First-principles data

MACE-MPA-0 (machine-learned potential) predicts that the (100) face of tetragonal hafnium titanate in I-4m2, No. 119 (3.9 Å film) has a surface formation energy of 0.59 J m⁻². DFT (PBE) predicts that orthorhombic FeMnB2 in Pmc21, No. 26 (remark: doubtful: it includes the strain energy of another functional's geometry) has a heat of formation of -0.45 eV per atom. DFT (PBE) gives fct PtCo (remark: doubtful: it includes the strain energy of another functional's geometry) a heat of formation of -0.07 eV per atom. DFT (PBEsol) predicts that the (11-20) surface of TiClF in P63/mmc (4.0 Å film) (remark: doubtful) has a WF of 3.90 eV. DFT (PBE) predicts that InGaAlBN4 in Pm (remark: doubtful: the cell and its end members may not have kept one structure) has an energy of mixing ΔE_mix (reference states: InGaAl2N4 and InGaB2N4, both in space group Pm) of -6.860 meV/atom. HSE06 hybrid DFT predicts that trigonal ZnCdS2 in P3m1, No. 156 has a calculated largest E_g near the Fermi energy of 2.487 eV and a calculated HOMO-LUMO gap of 2.487 eV. PBE+D3(BJ) predicts that the (11-20) surface of Cd3Hg2S3Se2 in R3m (8.6 Å film) has a CBM depth below vacuum of 4.36 eV. DFT (PBEsol) gives the (001) face of monoclinic HfZrO4 in P2/c, No. 13 (7.9 Å film) an ionization potential of 5.98 eV. DFT (PBEsol) gives monoclinic Hf2Al4C5 in C2/m, No. 12 a unit-cell parameter a of 5.735 Å, a lattice parameter b of 3.311 Å and a cell length c of 13.69 Å. DFT (PBE) predicts that Cl at the O position (Cl_{O}) in cubic silver(I) oxide (1 in 8) has a unit-cell parameter a of 4.925 Å, a doped-site bond distance d_avg, averaged over the 4 nearest neighbours of 2.458 Å and a per-atom volume change ΔV/V_0 of 7.298 %. r2SCAN meta-GGA gives W substituting for I in LiIO3 in P3 (1 in 6) a M_tot per cell of 1 μ_B and a largest local spin magnetic moment μ_spin of 0.202 μ_B. DFT (PBEsol) gives the neutral Pt vacancy (V_{Pt}) in rhombohedral AuPt in R-3m, No. 166 (32-atom cell, Au-rich) a ΔE_f of 1.49 eV. r2SCAN meta-GGA gives a (001) film of CoAl2 (about 8 Å thick, with Ti for the outermost Al) an electronic DOS in a window of about ±0.2 eV centered on the Fermi energy of 0.746 states/eV per atom, a degree of spin polarisation around E_F of 99.96 % and a largest local spin magnetic moment μ_spin of 1.099 μ_B. WC gives B replacing Zn (site 1 of 2) in BeO6Zn5 in P31m (6.67% B-doped) a calculated largest E_g near the Fermi energy of 1.255 eV and a calculated HOMO-LUMO gap of 0.000 eV. DFT (PBEsol) gives orthorhombic CuY2KS4 in Cmcm, No. 63 a unit-cell parameter a of 3.900 Å, a lattice parameter b of 13.32 Å, a cell length c of 13.52 Å, a crystal density of 3.866 g cm⁻³, a mean NN distance of 2.552 Å and an average nearest-neighbor distance around K (CN = 6) of 3.143 Å. Experimentally, it has a = 3.947, b = 13.345, c = 13.668 Å (diffraction, on the paper's own axes). DFT-LDA gives the (001) face of monoclinic zirconium dioxide in P21/c, No. 14 (10.4 Å film) an ionization potential of 7.42 eV. PBE+D3(BJ) predicts that a sheet of NbSe2 in P63/mmc (3 layers) has a cleavage energy of 0.68 J m⁻². DFT (PBEsol) predicts that the (110) face of chalcopyrite AlGaP2 (7.7 Å film) has a CBM depth below vacuum of 4.38 eV. r2SCAN meta-GGA gives the (010) face of monoclinic MgSnO2 in P21/m, No. 11 (5.3 Å film) an ionization potential of 4.66 eV. HSE06 hybrid DFT gives Sn3TiS4Se4 in P3m1 a calculated largest E_g near the Fermi energy of 1.007 eV and a calculated HOMO-LUMO gap of 1.007 eV. HSE06 hybrid DFT predicts that Cd at the In position (Cd_{In}) in trigonal Ga3InTeSe3 in P3m1, No. 156 (1 in 4) has a calculated HOMO-LUMO gap of 0.000 eV. DFT (PBE) predicts that a neutral Se interstitial in Zr2Sn2S7Se in Cm (24-atom cell, from the pure elements) has a ΔE_f of 0.59 eV. TPSS predicts that orthorhombic BiNa2SbSe4 in Imma, No. 74 (remark: doubtful: it includes the strain energy of another functional's geometry) has an energy of mixing ΔE_mix (reference states: NaBiSe2 and NaSbSe2, both in space group Fd-3m) of 1.099 meV/atom. DFT (PBE) predicts that the (11-20) face of alpha-lithium gallium oxide (8.7 Å film) has an ionization potential of 5.98 eV. SCAN predicts that tetragonal InAl in P4/mmm, No. 123 has an electronic DOS in a window of about ±0.4 eV centered on the Fermi energy of 0.427 states/eV per atom, a Drude ħω_p (rms average over x, y and z) of 12.04 eV, an in-plane Drude plasma frequency of 11.79 eV, a c-axis Drude plasma frequency of 12.52 eV, a direction-averaged resistivity scaling figure of merit (ρ_0λ) of 5.716 10⁻¹⁶ Ω m² and a basal-plane ρλ of 5.922 10⁻¹⁶ Ω m². PET-MAD-S 1.6+D3(BJ) (machine-learned potential) gives monoclinic GeSi2N4 in P21/m, No. 11 a V/N of 10.9 Å³/atom. DFT-LDA predicts that orthorhombic WNbO4 in F222, No. 22 has an electronic DOS in a window of about ±0.4 eV centered on the Fermi energy of 0.238 states/eV per atom and an energy of mixing ΔE_mix (reference states: NbO2 and WO2, both in space group I41/amd) of -19.95 meV/atom. DFT (PBE) gives Ga substituting for Sn in SnSi2O6 in C2 (1 in 4) an energy of substitution of 1.08 eV. DFT (PBEsol) predicts that hexagonal Co3Si in P63/mmc, No. 194 has a unit-cell parameter a of 4.919 Å, a cell length c of 3.930 Å, a crystal density of 8.264 g cm⁻³, a mean NN distance of 2.418 Å and a smallest interatomic separation of 2.418 Å. In the lab, it shows a = 4.98, c = 4.07 Å (powder). DFT (PBEsol) predicts that the (11-20) face of trigonal Ga3NAs2 in P3m1, No. 156 (3.7 Å film) has a calculated smallest direct gap of 2.151 eV. WC gives the (100) face of tetragonal lanthanum nickel borocarbide in I4/mmm, No. 139 (7.5 Å film) a WF of 3.65 eV. DFT (PBEsol) predicts that YSc4N5 in C2/m (remark: without LO-TO splitting) has a highest phonon wavenumber at q = 0 (without LO–TO splitting) of 612 cm^-1.